Computed values

LaGd4Y3O8Te2F4 (P4mm) by DFT-r2SCAN -> largest atomic moment 6.85 μB, magnetisation 0.00 T, lead of parallel spins over the best other order -3 meV per magnetic atom
Fe2W3O8 (Cc) by r2SCAN+U -> largest atomic moment 3.43 μB, magnetisation 0.00 T, lead of parallel spins over the best other order -9 meV per magnetic atom
BaCoN (Cmcm) by DFT-r2SCAN -> largest atomic moment 1.47 μB, magnetisation 0.00 T, lead of parallel spins over the best other order -7 meV per magnetic atom
NaCa3Zr4N8 (R-3m) by DFT-r2SCAN (remark: the magnetic order is undecided) -> largest atomic moment 0.12 μB, magnetisation 0.04 T, size of the spin polarisation at Fermi level 49 %
cobalt rhodium oxide (Imma) by r2SCAN+U -> largest atomic moment 2.57 μB, magnetisation 0.00 T, lead of parallel spins over the best other order -6 meV per magnetic atom; vs experimental value: CoRh2O4 (cubic spinel, Fd-3m): ordered moment = 3.11 μB (for Co, 4 K, neutron powder diffraction)
cerium oxyselenide (P-3m1) by DFT-r2SCAN -> largest atomic moment 0.90 μB, magnetisation 0.00 T, lead of parallel spins over the best other order -1.9 meV per magnetic atom
HfMn6GaSn5 (P-6m2) by DFT-r2SCAN -> largest atomic moment 3.49 μB, magnetisation 0.00 T, size of the spin polarisation at Fermi level 0.00 %, lead of parallel spins over the best other order -22 meV per magnetic atom
CoNi3 (P63/mmc) by DFT-r2SCAN -> largest atomic moment 2.08 μB, magnetisation 1.15 T, size of the spin polarisation at Fermi level 78 %, lead of parallel spins over the best other order 70 meV per magnetic atom; vs experimental value: Co0.25Ni0.75 (alloy, Fm-3m): saturation moment per atom = 0.89 μB; CoNi3 (alloy, Fm-3m): ordered moment = 1.9 μB (for Co, neutron diffuse scattering)
Fe4RhAlSi4 (P4mm) by DFT-r2SCAN -> largest atomic moment 0.55 μB, magnetisation 0.00 T, size of the spin polarisation at Fermi level 0.00 %, lead of parallel spins over the best other order -4.6 meV per magnetic atom
Ca3MgNi8O16 (Pm) by DFT-r2SCAN -> largest atomic moment 1.23 μB, magnetisation 0.35 T, size of the spin polarisation at Fermi level 100 %, lead of parallel spins over the best other order 14 meV per magnetic atom
Tl3Cu2V2O8 (P-1) by r2SCAN+U -> largest atomic moment 0.69 μB, magnetisation 0.00 T, lead of parallel spins over the best other order -1 meV per magnetic atom
KMn3 (P63/mmc) by DFT-r2SCAN -> largest atomic moment 3.97 μB, magnetisation 0.00 T, size of the spin polarisation at Fermi level 0.00 %, lead of parallel spins over the best other order -143 meV per magnetic atom
WMoO4 (P21) by DFT-HSE06 -> largest atomic moment 0.21 μB, magnetisation 0.00 T
Ac3RhO7 (Cmcm) by DFT-r2SCAN (remark: the magnetic order is undecided) -> largest atomic moment 0.88 μB, magnetisation 0.14 T, lead of parallel spins over the best other order 1 meV per magnetic atom
CrWO4 (C2/m) by DFT-HSE06 -> largest atomic moment 2.42 μB, magnetisation 0.00 T, lead of parallel spins over the best other order -26 meV per magnetic atom
Th2Mn6CoNiP24 (R-3) by DFT-r2SCAN -> largest atomic moment 1.37 μB, magnetisation 0.07 T, size of the spin polarisation at Fermi level 98 %, lead of parallel spins over the best other order 15 meV per magnetic atom